DFT results

According to r²SCAN, SnInCu (space group I4mm, No. 107) has an E_f of 0.16 eV atom⁻¹.

At the PET-MAD-S 1.6 (machine-learned potential) level, Ge5C7 (space group Cm) shows a Voigt–Reuss–Hill shear modulus of 98.09 GPa and an E_VRH of 241.0 GPa.

In the lab, InSn (phase not stated) shows a band gap of 0 eV (a metal, no gap). At the r²SCAN level, InSn (space group P4/mmm, No. 123) shows a calculated band gap of 0.00 eV.

At the AM05 level, lanthanum vanadite (LaVO3) (space group Pm-3m, No. 221) shows a DOS near E_F (about ±0.2 eV) of 0.542 states/eV per atom.

According to PBE+U, CrTiRb6O7 (space group Pc, No. 7) has a largest local magnetic moment (spin contribution) of 1.950 μ_B.

According to r²SCAN, W3SeO12 (space group Pmm2) (remark: doubtful) has a reciprocal of the direction-averaged inverse hole effective mass of 1.614 mₑ.

At the rSCAN level, titanium (Ti) (space group Fm-3m, No. 225) shows a DOS near E_F (about ±0.2 eV) of 1.572 states/eV per atom and a mean carrier speed at the Fermi energy of 3.514 10⁵ m/s.

According to GGA-PBEsol, Pd6FeMn (space group P4/mmm, No. 123) has an E_f of -0.14 eV atom⁻¹.

According to GGA-PBEsol, PdBi2 (space group I4/mmm, No. 139) has a bulk modulus B of 67 GPa.

According to optB88-vdW, MoWSe2Te2 (space group P-6m2, No. 187) has a softest optical mode frequency at q = 0 (negative if unstable) of 20.14 1/cm.

Experimentally, CuSe (hexagonal CuSe, P63/mmc) has a highest zone-centre phonon of 262 cm⁻¹ (powder, micro-Raman spectroscopy). At the GGA-PBEsol level, copper monoselenide (CuSe) (space group P6_3mc, No. 186) (remark: without LO-TO splitting) shows a maximum zone-center phonon frequency (no LO-TO splitting) of 234 1/cm.

At the LDA level, ReZrS2Se2 (space group P-6m2, No. 187) (on the lattice of WReS2Se2) shows a DOS near E_F (about ±0.2 eV) of 0.806 states/eV per atom.

At the r2SCAN+D3(BJ) level, TiF2Cl2 (space group Cmmm, No. 65) (-1% biaxial strain in the (010) plane) shows a strain-induced change in total energy of 2.984 meV/atom and an average in-plane stress (tensile positive) of -1.860 GPa.

According to GGA-PBEsol, lanthanum dialuminide (LaAl2) (space group Fd-3m, No. 227) (on the lattice of ScAl2) has a DOS near E_F (about ±0.2 eV) of 0.574 states/eV per atom.

When TeO3 (R-3c) is measured, the volume is 11.35 Å³/atom (diffraction). According to SevenNet-0 (machine-learned potential), β-tellurium trioxide has a volume of 12.1 Å^3/atom.

At the GGA-PBE level, cadmium tin phosphide (CdSnP2) (space group P3m1, No. 156) shows a volume of 26.6 Å^3/atom.

In experiments on MgS (Fm-3m), the volume is 17.61 Å³/atom (diffraction). At the LDA level, rock-salt MgS (space group Fm-3m) shows a volume of 17.3 Å^3/atom.

At the GGA-PBE level, a nanosheet of In2TeSe (+2% biaxial strain in its plane) shows a calculated E_g (direct) of 1.042 eV.

According to GGA-PBEsol, Ru2Rh3Co3 (space group P3m1) (+2% biaxial strain in the (0001) plane) has a DOS near E_F (about ±0.2 eV) of 1.274 states/eV per atom, a spin polarization near E_F of -23.22 %, a largest local magnetic moment (spin contribution) of 1.846 μ_B and an average in-plane stress (tensile positive) of 10.22 GPa.

At the rVV10 level, GaMn2CrN (space group P4/mmm, No. 123) shows a DOS near E_F (about ±0.2 eV) of 0.850 states/eV per atom, a spin polarization near E_F of -5.16 % and a largest local magnetic moment (spin contribution) of 1.276 μ_B.

At the PBE+D3(BJ) level, Bi3SbTe6 (space group Cm, No. 8) (+1% biaxial strain in the (100) plane) (remark: doubtful: the gap is so narrow that the bands may be crossed or inverted) shows a calculated E_g (direct) of 0.108 eV.

As measured, ThOS (P4/nmm) has a volume of 17.62 Å³/atom (100 K, diffraction). According to LDA, thorium oxysulfide (ThOS) (space group P4/nmm, No. 129) has a volume of 17.1 Å^3/atom.

At the GGA-PBEsol level, LaCaNa3Se4 (space group P-43m, No. 215) shows a reciprocal of the direction-averaged inverse hole effective mass of 1.351 mₑ, a Voigt–Reuss–Hill shear modulus of 7.12 GPa, an E_VRH of 19.96 GPa, an elastic stiffness c11 of 44.79 GPa and an elastic stiffness c12 of 28.40 GPa.

According to GGA-PBEsol, TiHfSi2O8 (space group Pmmm, No. 47) (-3% biaxial strain in the (010) plane) has a reciprocal of the direction-averaged inverse hole effective mass of 2.025 mₑ, a strain-induced change in total energy of 39.45 meV/atom and an average in-plane stress (tensile positive) of -22.54 GPa.

According to GGA-PBE, Nb3TaC2N2 (space group C2/m, No. 12) (+1.5% biaxial strain in the (100) plane) has a longest Nb bond length in the first coordination shell of 2.295 Å and an out-of-plane strain ε_⊥ for the (100) orientation of -1.247 %.

At the r²SCAN level, NbZrHfS6 (space group P3m1, No. 156) (remark: doubtful: it includes the strain energy of another functional's geometry) shows an E_f of -1.55 eV atom⁻¹.

At the r²SCAN level, ZnCdO2 (space group P4/mmm) (+3.6% biaxial strain in the (100) plane, other dimensions held) shows a DOS near E_F (about ±0.2 eV) of 0.077 states/eV per atom, a strain-induced change in total energy of 31.73 meV/atom and an average in-plane stress (tensile positive) of 11.25 GPa.

At the PET-OMat-S (machine-learned potential) level, Pb2TeS (space group R-3m, No. 166) (+1.5% biaxial strain in the (0001) plane) shows a strain-induced change in total energy of 2.467 meV/atom and an average in-plane stress (tensile positive) of 0.877 GPa.

Experimentally, unstrained KBr (Fm-3m) has a C12 of 5.7 GPa (295 K) and a C44 of 5.05 GPa (single crystal, 293 K, ultrasonic). Experimentally, unstrained KBr (NaCl type, Fm-3m) has a C11 of 35 GPa (single crystal). Experimentally, unstrained KBr (cubic, Fm-3m) has a Young's modulus of 26.9 GPa (single crystal). Experimentally, unstrained KBr (rocksalt, Fm-3m) has a shear modulus of 7.2 GPa. According to GGA-PBEsol, KBr (space group Fm-3m) (on the lattice of KI) has a Voigt–Reuss–Hill shear modulus of 4.62 GPa, an E_VRH of 10.48 GPa, an elastic stiffness c11 of 9.47 GPa, an elastic stiffness c12 of 2.40 GPa and an elastic stiffness c44 of 5.53 GPa.

At the PET-MAD-S 1.6 (machine-learned potential) level, GeSiC2 (space group P3m1, No. 156) shows an E_f of 0.03 eV atom⁻¹.

Experiment gives NaF (Fm-3m) a static permittivity of 4.9 (NaCl type). At the GGA-PBEsol level, rock-salt NaF (space group Fm-3m) shows a static ε_r of 5.1.

At the PET-OMat-S (machine-learned potential) level, Ga2ScYN4 (space group P2/m, No. 10) (remark: without LO-TO splitting) shows a maximum zone-center phonon frequency (no LO-TO splitting) of 616 1/cm.